Calculated properties

Within r²SCAN, rhombohedral Pd₃CuO₆ (space group R3) is found to have a density of states within about 0.4 eV of the Fermi energy of 0.524 states/eV per atom.

A Ru-on-Si substitution in trigonal TaSi₂ (space group P3₂12) (substitution level 1/18) was studied in r2SCAN+SOC (remark: doubtful: it includes the strain energy of another functional's geometry), where its energy of substitution equals 1.56 eV.

Within r2SCAN+SOC, the orthorhombic NbW₄Mo(010) surface (space group Amm2) (9.5-Å-thick slab) is found to have a density of states within about 0.2 eV of the Fermi energy of 0.767 states/eV per atom.

A S-on-Te substitution in tetragonal Rb₄HfTe₄ (space group I4̄2m) (substitution level 1/16) was studied in r²SCAN, where its energy of substitution equals -0.71 eV.

Within vdW-DF2, a neutral Bi self-interstitial in tetragonal Bi₃O₄Br (space group P4/mmm) (32-atom supercell, referenced to the pure elements) (remark: doubtful: it includes the strain energy of another functional's geometry) is found to have a defect formation enthalpy ΔH_f of 7.36 eV.

Within HSE06, a neutral Hf-on-Co antisite in tetragonal Hf₅Co₂Au (space group I4/mcm) (32-atom supercell, referenced to the pure elements) (remark: doubtful: it includes the strain energy of another functional's geometry) is found to have a defect formation enthalpy ΔH_f of 1.95 eV.

monoclinic Sc₆Co₃As₂P (space group C2) was studied in vdW-DF3-opt2, where its density of states within about 0.4 eV of the Fermi energy equals 0.718 states/eV per atom and its excess enthalpy over a mechanical mixture of Amm2 Sc₂CoAs and Amm2 Sc₂CoP equals 2.721 meV atom⁻¹.

An In-on-Ga substitution in cubic NiGaSn (space group F4̄3m) (substitution level 1/8) was studied in MACE-MPA-0 (machine-learned potential), where its energy of substitution equals 0.37 eV.

orthorhombic TaMoB (space group Cmcm) was studied in PBEsol, where its Debye characteristic temperature from elastic data equals 525.6 K.

The (001) surface of wolframite-type FeVO4 (space group P2/c) (4.8 Å film) was studied in PBEsol (remark: not the ground state), where its mean nearest-neighbor separation equals 1.728 Å, its slab thickness between the outermost nuclei equals 4.052 Å and its minimum interatomic distance equals 1.703 Å.

SrZnB2O5 (space group C2) was studied in r²SCAN, where its calculated widest DOS gap near the Fermi level E_F equals 4.245 eV and its calculated energy separation between the highest filled and lowest empty states equals 4.245 eV.

Within r²SCAN, a Ge-on-Sn substitution in tetragonal TiV₅Sn₂ (space group P4̄m2) (substitution level 1/8) is found to have a cell length a of 4.981 Å, a length of lattice vector c of 4.916 Å, an average of the 12 shortest interatomic distances from the doping site of 2.672 Å and a relative change in mean atomic volume of -1.370 %.

the monoclinic CaHOAt(010) surface (space group C2/m) (10.4-Å-thick slab) was studied in HSE06, where its E_surf equals 0.27 J/m².

orthorhombic Hg₂SnGeAs₄ (space group Fmm2) was studied in PBEsol, where its density of states within about 0.4 eV of the Fermi energy equals 0.208 states/eV per atom.

Within HSE06, the tetragonal Au₅Cu₄Ge(101) surface (space group P4/mmm) (6.1-Å-thick slab) is found to have a calculated band gap of 0.00 eV.

Sr2CdAs2 (space group Cmc21) was studied in HSE06, where its atomic volume equals 29.1 Å³/atom. Experiment gives it a volume of 28.52 Å³/atom (150 K, diffraction).

A Te-on-Y substitution in scheelite-type YVO₄ (substitution level 1/4) was studied in rMS-RPBEl (remark: doubtful: it includes the strain energy of another functional's geometry), where its energy of substitution equals 8.82 eV.

Within MACE-MPA-0 (machine-learned potential), the tetragonal Sc₂Cu₂Zn(100) surface (space group P4/mbm) (3.5-Å-thick slab) is found to have an E_surf of 1.27 J/m².

Within PBEsol, Pt substituting for Co (site 2 of 3) in Co3Cu4Al (space group P3m1) (8.33% Pt) is found to have a cell length a of 2.552 Å, a length of lattice vector c of 16.45 Å, an average of the 12 shortest interatomic distances from the doping site of 2.545 Å and a relative change in mean atomic volume of 1.661 %.

Within TM, rhombohedral LaY₄Al₂ (space group R3̄m) is found to have a density of states within about 0.2 eV of the Fermi energy of 0.875 states/eV per atom.

Within r2SCAN+SOC, rhombohedral Zr₂Ti₅N₇ (space group R3̄m) is found to have a density of states within about 0.4 eV of the Fermi energy of 0.394 states/eV per atom.

A P-on-Te substitution (site 4 of 4) in monoclinic Cd₅STe₄ (space group Cm) (substitution level 1/12) was studied in mBEEF (remark: doubtful: it includes the strain energy of another functional's geometry), where its energy of substitution equals 1.84 eV.

the orthorhombic CaBi₂O₄(010) surface (space group Fdd2) (11.9-Å-thick slab) was studied in PBEsol, where its IP equals 4.13 eV.

Within r2SCAN50, a neutral N-on-Al antisite (site 1 of 4) in monoclinic GaAl₄N₅ (space group Cm) (50-atom host supercell) is found to have a calculated widest DOS gap near the Fermi level E_F of 4.348 eV, a calculated energy separation between the highest filled and lowest empty states of 4.348 eV, a net spin magnetisation per cell of 2 Bohr magnetons and a largest single-site spin moment (m_max) of 0.811 Bohr magnetons.

Within r²SCAN, Hf12TeS3 (space group P1) is found to have an E_f of -0.65 eV per atom.

A two-dimensional crystal of beta-TcCl₃ (3 ML) was studied in r2SCAN+D3(BJ), where its workfunction equals 5.59 eV.

Within PET-OMat-S (machine-learned potential), Pb3CdSnTe5 (space group Cm) is found to have an E_f of -0.36 eV per atom.

The (001) surface of Fe3Pt2Pd (space group P2/m) (19.6 Å film) was studied in r²SCAN, where its density of states within about 0.2 eV of the Fermi energy equals 0.638 states/eV per atom, its spin polarization near the Fermi level equals -56.64 % and its largest single-site spin moment (m_max) equals 3.282 Bohr magnetons.

Within HISS, the tetragonal Na₄OI₂(100) surface (space group I4/mmm) (9.3-Å-thick slab) (remark: doubtful: it includes the strain energy of another functional's geometry) is found to have an E_surf of 0.27 J/m².

Within r²SCAN, the orthorhombic VPd₅(100) surface (space group Cmmm) (7.7-Å-thick slab) is found to have an E_surf of 1.85 J/m².

the orthorhombic AuCu₂Zn(110) surface (space group Pmmm) (8.7-Å-thick slab) was studied in r2SCAN+SOC, where its workfunction equals 4.89 eV.

the tetragonal Zr₄NbN₄(100) surface (space group I4/m) (3.5-Å-thick slab) was studied in PBEsol, where its density of states within about 0.2 eV of the Fermi energy equals 0.851 states/eV per atom.